Calculated properties

NbMoPt₆ [P4/mmm], biaxially strained by -1.5% in the (001) plane | r²SCAN+SOC | net magnetic moment 0.37 μB/atom
TlCoF₆ [R3̄] | BEEF-vdW | net magnetic moment 0.50 μB/atom
MnIrNiAl [Pmmm] | DFT-PBEsol | net magnetic moment 1.08 μB/atom
RaCrS₂ [P4/nmm], ferromagnetic | v2-sregTM | net magnetic moment 1.00 μB/atom
FePd₈Cu₂ [C2/m], biaxially strained by +2% in the (001) plane | DFT-PBEsol | net magnetic moment 0.47 μB/atom
Mn₂Fe₃GaS₈ [R3̄m] | DFT-PBEsol | net magnetic moment 0.47 μB/atom
GdMnSi [P4/nmm], +1% biaxial strain in the (100) plane, other dimensions held | DFT-r2SCAN | net magnetic moment 3.22 μB/atom; vs expt.: unstrained GdMnSi (P4/nmm): saturation moment per atom = 1.667 μB (magnetisation)
BeMn₃Te₄ [P4̄m2], +2.25% [110] uniaxial strain | EV93 | net magnetic moment 0.00 μB/atom
Ta₃TiMn₈Ga₄ [Pm3̄m], lattice fixed to that of Ta₃TiMn₈Al₄ | DFT-PBEsol | net magnetic moment 0.55 μB/atom
Zn₂CrS₄ [I4̄2m] | r²SCAN+rVV10 | net magnetic moment 0.29 μB/atom
PuIn3 [Pm-3m] | DFT-HSE06 (remark: not the ground state) | net magnetic moment 1.40 μB/atom
Fe₂Ni [Immm] | r²SCAN+SOC | net magnetic moment 2.09 μB/atom
LaGdGeN₂O₂ [P3m1] | DFT-PBEsol | net magnetic moment 1.00 μB/atom
FePdCu₂ [I4̄m2], parallel spin configuration | DFT-HSE06 | net magnetic moment 0.86 μB/atom
FePt₂Ag [P4/mmm], lattice fixed to that of FePt₂Zn | N12 | net magnetic moment 0.86 μB/atom
Nd₂Ni₄AlSi₃ [P4̄m2] | DFT-r2SCAN | net magnetic moment 0.66 μB/atom
Mn₄PdPt [Amm2] | DFT-r2SCAN (remark: doubtful: the run may have ended in a false, metastable or unconverged electronic or spin state) | net magnetic moment 2.46 μB/atom
MoRuCo₄ [F4̄3m] | DFT (LDA) | net magnetic moment 0.33 μB/atom
SrCu₃Ge₄O₁₂ [Im3̄] | DFT-HSE06 | net magnetic moment 0.15 μB/atom
cobalt metastannate (CoSnO₃) [R3̄] | LDA+SOC | net magnetic moment 0.60 μB/atom
HfZrCr6N8 [Fmmm] | DFT-PBEsol (remark: not the ground state) | net magnetic moment 0.97 μB/atom
Rh3VAs4 [Pm] | DFT (LDA) | net magnetic moment 0.07 μB/atom
FeCo₄Cu₃ [Pmmm], biaxially strained by +1% in the (100) plane | DFT-r2SCAN | net magnetic moment 1.30 μB/atom
V₄CdO₁₀ [Amm2] | DFT-HSE06 | net magnetic moment 0.13 μB/atom
U₂O₂Te [I4/mmm] | DFT-r2SCAN | net magnetic moment 1.20 μB/atom
MnReB₈ [P2/m], lattice fixed to that of MnFeB₈ | DFT-HSE06 | net magnetic moment 0.06 μB/atom
Nb₅Fe₄Au [P4/mmm] | DFT-r2SCAN (remark: doubtful) | net magnetic moment 0.50 μB/atom
U₂PN₂ [I4/mmm] | DFT-HSE06 | net magnetic moment 0.60 μB/atom
MnAu₆Li [C2/m] | DFT-PBEsol | net magnetic moment 0.55 μB/atom
UCuP₂ [I4/mmm] | PBEsol+SOC (remark: doubtful) | net magnetic moment 0.28 μB/atom; vs expt.: saturation moment per atom = 0.245 μB (single crystal, magnetisation)
Ru₂MoAl₇Co [Cm] | r²SCAN+rVV10 | net magnetic moment 0.16 μB/atom
plutonium(III) oxysulfide (Pu₂O₂S) [P3̄m1], +1.6% [0001] uniaxial strain | DFT-HSE06 | net magnetic moment 2.00 μB/atom